Simulation summary

* La2FeAlO6 in R-3, +3% biaxial strain in the (0001) plane, other dimensions held: DFT-PBEsol (remark: doubtful) maximum spin magnetic moment on a single atom 2.201 μ_B, E_strain 42.53 meV/atom
* YBiCr₂O₆ in R3, rhombohedral, under biaxial strain of +3.6% in the (0001) plane: BLYP maximum spin magnetic moment on a single atom 2.813 μ_B
* LiNbO3-type GaFeO3 in R3c: DFT-PBEsol (remark: not the ground state) maximum spin magnetic moment on a single atom 3.999 μ_B [experimental value: GaFeO3 (Pna21): ordered moment 4.5 μB (for Fe, Fe2 site)]
* spinel CoRh₂O₄: DFT (r2SCAN) maximum spin magnetic moment on a single atom 2.555 μ_B [experimental value: ordered moment 3.11 μB (cubic spinel, for Co, 4 K, neutron powder diffraction)]
* Rb₂V₂CrO₇ in P-42₁m, tetragonal: PBE+U maximum spin magnetic moment on a single atom 3.640 μ_B
* Mn₂FeAsO₇ in Cm, monoclinic: DFT (r2SCAN) maximum spin magnetic moment on a single atom 4.040 μ_B
* Mn₂Au₃Ni₃ in P-4m2, tetragonal: DFT-PBE maximum spin magnetic moment on a single atom 3.870 μ_B
* Cr₂Ni₃O₈ in Cmce, orthorhombic: DFT (r2SCAN) maximum spin magnetic moment on a single atom 1.590 μ_B
* CsFeMnO₄ in Cm, monoclinic: DFT (r2SCAN) maximum spin magnetic moment on a single atom 3.940 μ_B
* barium monoferrite (BaFe2S4) in I4/m, +2% uniaxial strain along [100]: PBE+U maximum spin magnetic moment on a single atom 3.671 μ_B
* Pb₂TiRuO₆ in I4/m, tetragonal, under uniaxial strain of -0.8% in the [001] direction: hybrid DFT (HSE06) maximum spin magnetic moment on a single atom 1.150 μ_B
* MnB2O4 in C2/c: PBE+U maximum spin magnetic moment on a single atom 4.640 μ_B